Simulation summary

| Crystal | Space group | Case | Method | Average volume per atom [A^3/atom] | expt. |
|---|---|---|---|---|---|
| orthorhombic SnSe | Fmm2, #42 | - | rVV10 | 30.1 | SnSe (Fm-3m): volume 27.27 Å³/atom (diffraction) |
| tetragonal MgRu2Al3 | P4/mmm, #123 | - | LDA | 14.4 | - |
| TeS2 | C2 | +3.6% biaxial strain in the (100) plane | r²SCAN+D4 | 27.9 | - |
| monoclinic ZnCd2C3N6 | C2/m, #12 | - | r²SCAN+D3(BJ)-ATM | 12.2 | - |
| trigonal As2Se3 | P-3m1, #164 | - | r²SCAN+D3(BJ) | 23.3 | As2Se3 (P21/c): volume 25.62 Å³/atom (diffraction) |
| pyrochlore Lu2V2O7 | - | -1.2% uniaxial strain along [110] | r²SCAN+D3(BJ) | 10.9 | - |
| Nb4Ir4Ga2BiSb | I-4 | - | HSEsol | 18.6 | - |
| monoclinic Cd2HgSe2Te | Cm, #8 | - | PBEsol | 30.2 | - |
| karelianite (V2O3) | - | - | HSE03 | 10.1 | volume 9.91 Å³/atom (diffraction) |
| rhombohedral Ba2AgO2Br | R-3m, #166 | - | r2SCAN | 27.1 | - |
| tetragonal Zr3GeO8 | I-42m, #121 | +1% biaxial strain in the (110) plane | PET-MAD-S 1.6 (machine-learned potential) | 11.1 | unstrained Zr3GeO8 (I-42m): volume 10.91 Å³/atom (diffraction) |
| HgSe | Pnma | -0.75% biaxial strain in the (100) plane | rVV10 | 28.7 | unstrained HgSe (F-43m): volume 27.98 Å³/atom (diffraction) |